| Formula | Symmetry | Method | Calculated E<sub>g</sub> [eV] | experiment |
|---|---|---|---|---|
| ScNaK2Br6 | Fm-3m | r2SCAN+rVV10 | 3.53 | - |
| BeH<sub>4</sub>Na<sub>2</sub> | Fddd, #70 | hybrid DFT (HSE06) | 6.00 | - |
| CsLu<sub>2</sub>O<sub>4</sub>Rb | P6<sub>3</sub>/mmc, #194 | hybrid DFT (HSE06) | 4.30 | - |
| BeF<sub>6</sub>MnRb<sub>2</sub> | Fm-3m, #225 | hybrid DFT (HSE06) | 6.72 | - |
| F<sub>6</sub>TcV | R-3, #148 | hybrid DFT (HSE06) | 1.77 | - |
| GaHfPt<sub>2</sub> | P6<sub>3</sub>/mmc, #194 | DFT (r2SCAN) | 0.00 | - |
| O<sub>3</sub>Pb<sub>2</sub> | Pcc2, #27 | hybrid DFT (HSE06) | 2.38 | - |
| potassium ferrite | I-42d, #122 | hybrid DFT (HSE06) | 4.61 | - |
| HfLuO<sub>4</sub>Rb | Pmmn, #59 | HSEsol | 5.43 | - |
| lithium calcium aluminum fluoride | P-31c, #163 | hybrid DFT (HSE06) | 10.12 | band gap 12.65 eV (Li2ZrF6 type) |
| Ag<sub>2</sub>SiTe<sub>4</sub>Tl | I-42m, #121 | DFT (r2SCAN) | 0.00 | - |
| indium(III) iodide | P2<sub>1</sub>/c, #14 | r2SCAN+rVV10 | 2.50 | optical gap 2.71 eV (from a Tauc plot for indirect transitions, at an unstated temperature, by diffuse reflectance, on a powder) |